Simulation summary

sphalerite-type cadmium(II) selenide | bond-order (force field) | volume per atom: 28 Å^3/atom; vs observed: CdSe (P63mc): volume = 28.05 Å³/atom (diffraction)
MoRuGe2 in P21, (100) surface, 4.9 Å film | PBE | work function: 4.1 eV
TiCrFe2S4 (titanium chromium iron sulfide) in #10 | LDA (remark: doubtful: it includes the strain energy of another functional's geometry) | ΔE_mix vs. P-3m1 TiFeS2 and P-3m1 CrFeS2: -1.817 meV/atom
ScInGa2O6 (scandium indium gallium oxide) in #146 | MACE-MPA-0 (machine-learned potential) | compression modulus: 176 GPa
Si3CSn2 in Imm2, (010) surface, 11.8 Å film | PBEsol | work function: 4.4 eV
GaAlInN3 (gallium aluminum indium nitride) in #156, neutral Al antisite on the Ga site, 24 atoms per supercell, pure elements as reference | MACE-MPA-0+D3(BJ) (machine-learned potential) | formation energy: -2.2 eV
ordered GaS0.25Se0.75 in #8 | LDA (remark: doubtful: it includes the strain energy of another functional's geometry) | formation energy per atom: -0.6 eV/atom
willemite-II trisilicon tetranitride | PBEsol | volume per atom: 10 Å^3/atom; vs observed: Si3N4 (P63/m): volume = 10.39 Å³/atom (200 K, diffraction)
ordered ZnS0.75Se0.25 in #38 | RPBE (remark: doubtful: it includes the strain energy of another functional's geometry) | formation energy per atom: -0.7 eV/atom
Rb2KTaO8 (rubidium potassium tantalum oxide) in #121 | HSE06 | calculated largest spacing between adjacent energy levels near the Fermi level: 5.427 eV | calculated E_gap (HOMO-LUMO): 5.427 eV
Cd7HgSe6Te2 in Amm2, I substituting for Se (site 4 of 4), 1 in 12 | r2SCAN | substitutional energy: 0.9 eV
SrAlSnH in P3m1, (11-20) surface, 6.7 Å film | PBEsol | VBM depth below vacuum: 3.7 eV
TiSnSe4 (titanium tin selenide) in #10, 2D form, 2 layers thick | PBE+D3(BJ) | cleavage energy: 0.4 J m-2
layered hexagonal aluminium nitride, Ga atom occupying an Al lattice site, site fraction 1/16 | HSE06@PBE | calculated largest spacing between adjacent energy levels near the Fermi level: 4.242 eV | calculated E_gap (HOMO-LUMO): 4.242 eV; vs observed: undoped AlN (wurtzite, P63mc): band gap = 6.2 eV (298 K)
SnGeO4 in Cmmm, neutral Sn-on-Ge antisite, 24-atom cell, from the pure elements | PBEsol | formation energy: 0.1 eV
BeZn2S3 (beryllium zinc sulfide) in #156 | PET-MAD-S 1.6 (machine-learned potential) | elastic stiffness coefficient c44: 37.61 GPa | Voigt-Reuss-Hill Poisson ratio ν_VRH: 0.280 | isotropic aggregate VP: 6.086 km/s | transverse acoustic velocity vT in polycrystalline form: 3.365 km/s | elastic Debye temperature θD: 427.0 K
ordered Sc0.6Ga0.4N in #71 | PBE | formation energy per atom: -1.1 eV/atom
low cristobalite (silicon(IV) oxide), neutral Si vacancy defect, periodic cell with 24 atoms | PBE | cell spin magnetic moment: 4 Bohr magnetons | maximum atom-resolved spin moment: 0.560 Bohr magnetons
TiNb2C3 in Immm | PBEsol | average distance from Nb to its 6 nearest neighbors: 2.209 Å
ordered BaZr0.5Ti0.5O3 in #99, F atom occupying an O lattice site (next to 2 Zr), site fraction 1/24 | PBE | substitutional energy: 0.4 eV
A15 Mo3Os in #223, Ag atom occupying an Os lattice site, site fraction 1/8 | r2SCAN | D(E) averaged from about 0.4 eV below to about 0.4 eV above EF: 0.927 states/eV per atom
zinc-blende indium monobismuthide | PBEsol | lattice parameter along the a axis: 6.702 Å | mass per unit volume: 7.144 g/cm^3 | mean nearest-neighbour distance: 2.902 Å | minimum interatomic distance: 2.902 Å
SrHfO3 in Cmcm, N substituting for O (site 3 of 3), 8.33% N | LDA | calculated largest spacing between adjacent energy levels near the Fermi level: 2.547 eV | calculated E_gap (HOMO-LUMO): 0.000 eV; vs observed: undoped SrHfO3 (cubic perovskite, Pm-3m): band gap = 6.1 eV
trigonal tellurium, (10-11) face, film thickness 9.5 Å | PBE | E_surf: 0.2 J m-2
In6Te2Se3S in #8, 2D form, 2 layers thick | PBE+D3(BJ) | VBM depth below vacuum: 5.4 eV
TiMoRe2 in Fm-3m, (110) surface, 6.6 Å film | PET-OMat-S (machine-learned potential) | E_surf: 3.0 J m-2
Al4GeO8 in #12, (001) face, film thickness 22.7 Å | PBEsol | E_surf: 1.6 J m-2
AuBe5-type ZrNi5, Au atom occupying a Ni lattice site (16-fold site), site fraction 1/20 | PBEsol (remark: doubtful) | D(E) averaged from about 0.4 eV below to about 0.4 eV above EF: 0.998 states/eV per atom | spin polarization P close to the Fermi level: -5.98 % | cell spin magnetic moment: 0.644 Bohr magnetons
theta-Al2Cu in #140, (101) face, film thickness 3.8 Å | PBE+D4 | D(E) averaged from about 0.2 eV below to about 0.2 eV above EF: 0.505 states/eV per atom
ordered WS1.5Se0.5 in #156, Bi atom occupying a W lattice site (next to 6 S), site fraction 1/8 | MACE-MPA-0+D3(BJ) (machine-learned potential) | substitutional energy: 5.4 eV
magnesium monoxide in #225, (001) face, film thickness 12.8 Å | PBE+D4 | electron affinity χ: 1.5 eV; vs observed: MgO (Fm-3m): electron affinity = 1.2 eV
AlGa2As3 (aluminum gallium arsenide) in #36, (010) face, film thickness 3.5 Å | r2SCAN | VBM depth below vacuum: 5.7 eV